Computed values

compound, symmetry, case, theory, remark, magnetization M [Bohr magnetons per atom], experiment
Na3Fe3PtO8, R-3m, on the lattice of Na3Fe3NiO8, PBE, -, 0.94, -
V2Nb2SrO11, R-3m, -, PBE+U, -, 0.00, -
Pd6FeMn, Fm-3m, -, PBEsol, -, 1.08, -
CrScC2, Cmcm, -, PBE, -, 0.00, -
IrCo3, P4/mmm, on the lattice of Co3Cu, vdW-DF-cx, -, 0.92, -
ordered Co3Ge0.5Si0.5, P4/mmm, -, PBE, -, 0.78, -
Co2CaSrO5, Pmmm, -, r2SCAN+rVV10, -, 0.59, -
Fe2Mn, P-3m1, -, PBE, -, 1.71, -
B20 MnSi, P213, -, PBE, -, 0.47, "saturation moment per atom 0.2 μB (cubic B20, single crystal, SQUID magnetometry)"
CdI2-type FeI2, -, +3% biaxial strain in the (0001) plane, rev-vdW-DF2, -, 0.00, -
HgIr4Mn2Ge, R-3m, "+3% biaxial strain in the (0001) plane, other dimensions held", PBE, -, 1.03, -
WVS2Se2, P3m1, on the lattice of TaWS2Se2, r2SCAN+rVV10, -, 0.16, -
FeLaS3, R3m, at 6 GPa, LAK, -, 0.00, -
MnTe, Cmcm, "+2.4% uniaxial strain along [010], other dimensions held", PBE, -, 0.00, -
Cr2Mg3O7, Cmcm, -, PBE+U, -, 0.33, -
AgCrSe2, R3m, spins alternating (0001) planes, PBEsol, -, 0.00, "AgCrSe2 (hexagonal delafossite-type, polar R3m): saturation moment per atom 0.7 μB (single crystal, in a saturating field, pulsed-field magnetization)"
CoRuBi2O6, P4/mmm, -, PBEsol, -, 0.29, -
hcp Ni, -, -, PBEsol, -, 0.65, "Ni (fcc): saturation moment per atom 0.62 μB (total moment, extrapolated to 0 K, spontaneous magnetisation)"
CoRu, P3m1, -, PBE, -, 0.59, -
Ag2V3Ca2O10, I4/mmm, -, PBE+U, -, 0.06, -
FeBi2CoO6, C2/m, -, PBEsol, doubtful, 0.42, -
PdPt2Ni9, P4/mmm, -, r2SCAN, -, 0.70, -
CrCuO2, C2/m, +0.8% uniaxial strain along [001], r2SCAN, -, 0.00, -
TiCr3N4, Pm-3m, -, SCAN, -, 1.02, -